Simulation summary

When Cs3NbSn5 in Cmcm is calculated with DFT-PBE, the formation enthalpy is -0.19 eV per atom. We ran DFT-r2SCAN on LuMgTl in F4̄3m and found that its formation enthalpy is -0.21 eV per atom. When Ca2CrO4Cl in Pbcm is calculated with r²SCAN+U, the formation enthalpy is -2.71 eV per atom. When VRh3Ge4 in Pm is calculated with DFT-r2SCAN, the formation enthalpy is -0.43 eV per atom. When BiF₅ in P4/nbm is calculated with r²SCAN+D4, the formation enthalpy is -1.73 eV per atom. We ran DFT-r2SCAN on CrTiO3 in R3c and found that its formation enthalpy is -2.78 eV per atom. When Ge₂MgO₇Sr₂ melilite is calculated with DFT-r2SCAN, the formation enthalpy is -2.61 eV per atom. When Ba₃S₈V₂ in R3̄m is calculated with DFT-r2SCAN, the formation enthalpy is -1.71 eV per atom. When Br₆InRb₂Tl in Fm3̄m is calculated with r²SCAN+rVV10, the formation enthalpy is -1.37 eV per atom. When Al₂IrNa in Fm3̄m is calculated with DFT-r2SCAN, the formation enthalpy is -0.36 eV per atom. When B₃C₃Ce in Pm3̄n is calculated with DFT-r2SCAN, the formation enthalpy is -0.12 eV per atom. We ran DFT-r2SCAN on FePt₃ in I4/mmm and found that its formation enthalpy is -0.25 eV per atom. As measured, FePt3 (Pm-3m) has a formation enthalpy of -82.6 kJ/mol (give or take 0.024). When Al₂Ni₃Ta in Cmmm is calculated with DFT-r2SCAN, the formation enthalpy is -0.43 eV per atom. We ran DFT-r2SCAN on BO₂Rb in R3̄c and found that its formation enthalpy is -2.44 eV per atom. In the lab, it shows a formation enthalpy of -974.9 kJ/mol (298 K). When Th2O2Se in P-3m1 is calculated with DFT-r2SCAN, the formation enthalpy is -3.15 eV per atom. We ran DFT-PBE on Ba5(BO3)2Te2 in P-6m2 and found that its formation enthalpy is -2.42 eV per atom. We ran DFT-r2SCAN on YTa2B2 in Cmmm and found that its formation enthalpy is -0.40 eV per atom. When B₄LaNi in Cmmm is calculated with DFT-r2SCAN, the formation enthalpy is -0.39 eV per atom. We ran DFT-r2SCAN on BaC₄ in Cmcm and found that its formation enthalpy is 0.10 eV per atom. When F₆LiP in P312 is calculated with DFT-r2SCAN, the formation enthalpy is -2.94 eV per atom. As measured, F6LiP (R-3) has a formation enthalpy of -2296 kJ/mol (298.15 K). We ran DFT-r2SCAN on Ir₄Ni in I4/mmm and found that its formation enthalpy is 0.02 eV per atom. We ran DFT-r2SCAN on Ni3GeAs5 in Pmn21 and found that its formation enthalpy is -0.25 eV per atom. When Li₅Lu₅Mg₂O₁₂ in I4̄m2 is calculated with r²SCANh, the formation enthalpy is -3.13 eV per atom. We ran r²SCAN+rVV10 on Fe2CoPt in Fm-3m and found that its formation enthalpy is -0.16 eV per atom.